Computed values

Formula & Space group & Case & Method & Remark & Result & experiment \\
\hline
YZrZn₆ & No. 187 & - & MACE-MPA-0 (machine-learned potential) & without LO-TO splitting & top zone-centre optical mode 186 cm^-1 & - \\
body-centered cubic tungsten & - & - & r²SCAN & - & average volume per atom 15.9 Å^3/atom & volume = 15.85 Å³/atom (298 K, diffraction) \\
CoSi (cobalt monosilicide) & No. 62 & +0.5% uniaxial strain along [010] & SevenNet-0 (machine-learned potential) & without LO-TO splitting & top zone-centre optical mode 396 cm^-1 & unstrained CoSi (B20 cubic, P213): highest zone-centre phonon = 423.4 cm⁻¹ (single crystal, 40 K, inelastic neutron scattering) \\
ZnNbF₆ & No. 149 & +2.4% biaxial strain in the (0001) plane & DFT-LDA & - & average volume per atom 12.2 Å^3/atom & - \\
KVOBr₃Cl & No. 1 & - & r²SCAN+rVV10 & - & average volume per atom 25.0 Å^3/atom & - \\
GaAlInB2N5 & Cm & -2.4% biaxial strain in the (001) plane & GGA-PBEsol & - & lowest optical phonon frequency at Γ (imaginary shown as negative) 107.9 cm^-1; average high-frequency dielectric constant 5.937; orientationally averaged refractive index in the long-wavelength limit 2.437 & - \\
CuAu-ordered copper indium sulfide & - & +2% biaxial strain in the (100) plane & GGA-PBEsol & - & energy difference ΔE with respect to the unstrained lattice 6.588 meV per atom; average in-plane normal stress (+ tensile, − compressive) 2.527 GPa & - \\
Ta₂HfW₃ & No. 65 & - & HSE & - & average volume per atom 17.3 Å^3/atom & - \\
Ag4Sn2Se3STe2 & P1 & - & SevenNet-0+D3(BJ) (machine-learned potential) & - & K0 45 GPa & - \\
SrAuZn₂Ga & No. 44 & on the lattice of SrCuZn2Ga & r²SCAN & - & electronic DOS in a window of about ±0.2 eV centered on the Fermi energy 0.432 states/eV per atom; isotropically averaged Drude plasma energy 5.733 eV; direction-averaged ρλ 12.20 10⁻¹⁶ Ω m² & - \\
ordered Si₀.₁₂₅Ge₀.₈₇₅ & No. 121 & - & PET-OMat-S (machine-learned potential) & - & mean phonon thermal conductivity κph at a temperature of 300 K 35.48 W/(m·K); κph(300 K) perpendicular to the c axis 36.46 W/(m·K); κph ∥ c at 300 K 33.53 W/(m·K); mean κ_lat of the monoisotopic crystal at T = 300 K 39.44 W/(m·K) & - \\
Zn₃Zr₂TiN₆ & No. 12 & - & r²SCAN & - & calculated band gap 1.25 eV & - \\
Pd₃In & No. 166 & - & optPBE-vdW & - & electronic DOS in a window of about ±0.4 eV centered on the Fermi energy 0.813 states/eV per atom & - \\
AgIrS₂ & No. 164 & - & rev-vdW-DF2 & - & lowest optical phonon frequency at Γ (imaginary shown as negative) 14.91 cm^-1 & - \\
Rb₃K₃OS₂ & No. 42 & - & r²SCAN & - & average volume per atom 29.0 Å^3/atom & - \\
BaZnO₂ (barium zincate) & No. 63 & -0.5% biaxial strain in the (001) plane & r²SCAN & - & energy difference ΔE with respect to the unstrained lattice 0.567 meV per atom; average in-plane normal stress (+ tensile, − compressive) -1.165 GPa & - \\
Ag₂HgSiS₄ & No. 31 & - & DFT-LDA & doubtful: it includes the strain energy of another functional's geometry & E_form -0.40 eV per atom & - \\
Pt₃Au₆ZnHg₂ & No. 35 & +2% biaxial strain in the (100) plane & HSEsol & - & calculated band gap 0.00 eV & - \\
Rb₂PtSe₂ & No. 71 & +1.2% biaxial strain in the (100) plane & HSE & - & lowest optical phonon frequency at Γ (imaginary shown as negative) 47.65 cm^-1 & - \\
CrFe4Pd & F-43m & - & rVV10 & doubtful & average volume per atom 12.6 Å^3/atom & - \\
MgY₃O & No. 221 & on the lattice of MgSc3O & DFT-LDA & without LO-TO splitting & top zone-centre optical mode 606 cm^-1 & - \\
In₂YSi₂ & No. 139 & on the lattice of Mg2YSi2 & GGA-PBEsol & - & electronic DOS in a window of about ±0.2 eV centered on the Fermi energy 0.538 states/eV per atom; isotropically averaged Drude plasma energy 6.980 eV; intraband plasma energy for polarisation parallel to the basal plane 5.851 eV; ħω_p,c 8.814 eV; direction-averaged ρλ 8.967 10⁻¹⁶ Ω m²; (ρλ)_ab 12.67 10⁻¹⁶ Ω m² & - \\
NiZnGa & No. 74 & - & SOGGA & - & electronic DOS in a window of about ±0.2 eV centered on the Fermi energy 0.360 states/eV per atom & - \\
ordered CdAs₁.₂₅P₀.₇₅ & No. 3 & - & PET-OMAD-S (machine-learned potential) & - & polycrystalline transverse sound velocity 1.999 km/s; ΘD (elastic) 231.6 K & - \\